{"compound": "FeScSi", "space_group": "Pnma, #62", "method": "r²SCAN", "V/N [Å³/atom]": 15.4}
{"compound": "Ti2CoS4", "space_group": "C2/m, #12", "method": "r²SCAN", "V/N [Å³/atom]": 16.3}
{"compound": "Cs2W(O2)4", "space_group": "P21/c", "method": "r²SCAN+rVV10", "V/N [Å³/atom]": 17.3}
{"compound": "SbS2", "space_group": "C2/m, #12", "method": "r²SCAN+D4", "V/N [Å³/atom]": 24.1}
{"compound": "Hf5Ge3C", "space_group": "P6_3/mcm, #193", "system": "non-spin-polarized", "method": "r²SCAN", "V/N [Å³/atom]": 17.0}
{"compound": "beta-magnesium chloride", "space_group": "P-3m1, #164", "method": "r²SCAN+rVV10", "V/N [Å³/atom]": 22.1, "experiment": "volume = 22.68 Å³/atom (diffraction)"}
{"compound": "tetragonal AgTmTe2", "method": "r²SCAN+rVV10", "V/N [Å³/atom]": 28.3}
{"compound": "KCa2Si3O9H", "space_group": "P-1, #2", "method": "r²SCAN", "V/N [Å³/atom]": 12.5}